Computed values

crystal; space group; functional; volume [Å^3/atom]; measured
copper indium selenide; R3m, #160; DFT-r2SCAN; 25; CuInSe2 (I-42d): volume = 24.30 Å³/atom (293 K, diffraction)
Pt2CoAl3; P4/mmm, #123; DFT-r2SCAN; 13; -
TiRuNi3Si3; Amm2, #38; MACE-MPA-0 (machine-learned potential); 12; -
HfSi5N8; I-4, #82; DFT-r2SCAN; 10; -